r2SCAN+D4 predicts that AgLu2CuSe4 in #31 (non-spin-polarized) has a calculated least direct gap of 1.94 eV.
HSE06 predicts that Li3AuS2 in #72 has a calculated least direct gap of 2.81 eV.
HSE06 predicts that Nb2O4(TeO3) in P212121 has a calculated least direct gap of 4.07 eV and a calculated band gap with spin-orbit coupling of 3.83 eV.
HSE06 predicts that NaPrF4 in #143 (remark: 4f levels left out) has a calculated least direct gap of 9.71 eV.
HSE06 gives BaAgP3O9 in #19 a calculated least direct gap of 5.15 eV.
HSE06 gives MgBe(CN2)2 in #21 a calculated least direct gap of 5.45 eV and a density of 2.02 g/cm³.
HSE06 gives PrBiO3 in #62 (remark: 4f levels left out) a calculated least direct gap of 2.26 eV.
HSE06 gives NaTaS2 in #194 a calculated least direct gap of 1.92 eV.
HSE06 predicts that KLiBr2 in #36 has a calculated least direct gap of 5.70 eV.
HSE06 predicts that Ga4GeSiS4 in #156 has a calculated least direct gap of 1.36 eV.
r2SCAN gives KNaCa2(BO3)2 in #174 a calculated least direct gap of 3.68 eV.
HSE06 gives Ba2Ge5Si3O18 in #174 a calculated least direct gap of 5.59 eV and a calculated band gap with spin-orbit coupling of 5.39 eV.
r2SCAN+rVV10 gives LaPSeS3 in #110 a calculated least direct gap of 2.51 eV.
HSE06 predicts that beta-SnS in Cmcm has a calculated least direct gap of 1.03 eV. As measured, SnS (orthorhombic, Pnma) has a smallest direct gap of 1.3 eV.
HSE06 predicts that K2Ge2O3 in #166 has a calculated least direct gap of 2.14 eV and a density of 3.43 g/cm³.
HSE06 predicts that Mg3OsH8 in #164 has a calculated least direct gap of 4.68 eV.
HSE06 gives CaICl3 in #8 a calculated least direct gap of 2.83 eV.
r2SCAN predicts that SrInON in #160 has a calculated least direct gap of 1.57 eV.
HSE06 predicts that Sn2Te3I4 in #164 has a calculated least direct gap of 1.13 eV.
HSE06 predicts that Ba3(CN2)Cl4 in #166 has a calculated least direct gap of 4.15 eV.
r2SCAN gives Gd2S3-type yttrium oxide a calculated least direct gap of 3.30 eV. Measurements on Y2O3 (Ia-3) find a band gap of 5.6 eV (approximate).
HSE06 predicts that KHfF5 in Cmce has a calculated least direct gap of 9.13 eV.
HSE06 gives K3TlF6 in Pn-3 a calculated least direct gap of 5.95 eV.
HSE06 gives lead hafnate in #99 a calculated least direct gap of 3.73 eV, a density of 10.06 g/cm³ and an energy above competing phases of 45 meV/atom. As measured, PbHfO3 (perovskite, Pbam) has a band gap of 3.4 eV (optical measurement).